{"formula": "SrBaZr2O6", "sg": "Pmm2", "xc": "PBEsol", "volume [Å³/atom]": 14.4}
{"formula": "LaAlH6", "sg": "R-3m, rhombohedral", "xc": "PBE", "volume [Å³/atom]": 9.7}
{"formula": "Ge2SiC", "sg": "Cm, monoclinic", "case": "+4.5% uniaxial strain along [001]", "xc": "r2SCAN", "volume [Å³/atom]": 16.4}
{"formula": "SrZrPd2As2", "sg": "R3m", "xc": "PBEsol", "volume [Å³/atom]": 21.4}
{"formula": "Co7NiSi8", "sg": "R3, rhombohedral", "xc": "PBEsol", "volume [Å³/atom]": 10.6}
{"formula": "PrMnCo", "sg": "Ima2, orthorhombic", "case": "+2.4% biaxial strain in the (001) plane", "xc": "PBE", "volume [Å³/atom]": 16.0}
{"formula": "AuNiSe2", "sg": "Amm2, orthorhombic", "case": "at 6 GPa", "xc": "PBE", "remark": "doubtful: it relaxed to a cell whose proportions differ from the given one's by over 8%", "volume [Å³/atom]": 19.9}
{"formula": "HfTa5N6", "sg": "P-6m2, hexagonal", "xc": "r2SCAN", "volume [Å³/atom]": 10.8}
{"formula": "YSc2N3", "sg": "P-3m1, trigonal", "case": "-2% uniaxial strain along [0001]", "xc": "PBEsol", "volume [Å³/atom]": 12.0}
{"formula": "ordered CuS0.5Te0.5", "sg": "P3m1, trigonal", "xc": "r2SCAN", "volume [Å³/atom]": 20.7}
{"formula": "NbTa5C6", "sg": "P-3m1", "xc": "PBEsol", "volume [Å³/atom]": 11.0}
{"formula": "NbOTe", "sg": "Cmmm, orthorhombic", "xc": "SevenNet-0 (machine-learned potential)", "volume [Å³/atom]": 18.8}
{"formula": "BaSnCO", "sg": "P3m1", "case": "at 4 GPa", "xc": "rSCAN", "volume [Å³/atom]": 19.6}
{"formula": "LiRuN", "sg": "P6_3mc, hexagonal", "xc": "PBEsol", "volume [Å³/atom]": 12.4}
{"formula": "ordered Mg0.75Zn0.25O", "sg": "Cmmm, orthorhombic", "xc": "revPBE+U+D3(BJ)-ATM", "volume [Å³/atom]": 9.5}
{"formula": "L12 NbZn3", "xc": "r2SCAN+rVV10", "volume [Å³/atom]": 14.7, "measured": "volume 15.22 Å³/atom (diffraction)"}
{"formula": "ScCu2InO4", "sg": "C2/m, monoclinic", "xc": "PBEsol+U", "volume [Å³/atom]": 13.3}
{"formula": "Ga2InN3", "sg": "P-3m1, trigonal", "xc": "PET-OMat-S+D3(BJ) (machine-learned potential)", "volume [Å³/atom]": 10.6}
{"formula": "Hf2ZrSiO8", "sg": "P2", "xc": "PBE", "volume [Å³/atom]": 12.8}
{"formula": "hexagonal-diamond Ge", "sg": "P63/mmc", "case": "+1.2% biaxial strain in the (10-10) plane", "xc": "PET-OMat-S (machine-learned potential)", "volume [Å³/atom]": 24.4, "measured": "unstrained Ge (Fd-3m): volume 22.63 Å³/atom (298 K, diffraction)"}
{"formula": "Co4Pd3Ni", "sg": "Amm2, orthorhombic", "case": "-1% biaxial strain in the (001) plane", "xc": "PET-OMat-S (machine-learned potential)", "volume [Å³/atom]": 12.6}
{"formula": "AuAlHf2O6", "sg": "Pmm2, orthorhombic", "case": "at 5 GPa", "xc": "PBE", "volume [Å³/atom]": 13.0}
{"formula": "ordered Cd0.2Hg0.8S0.8Te0.2", "sg": "R3m, rhombohedral", "xc": "PBE", "volume [Å³/atom]": 28.7}
{"formula": "CdSnSeTe", "sg": "Ima2, orthorhombic", "xc": "r2SCAN", "volume [Å³/atom]": 29.3}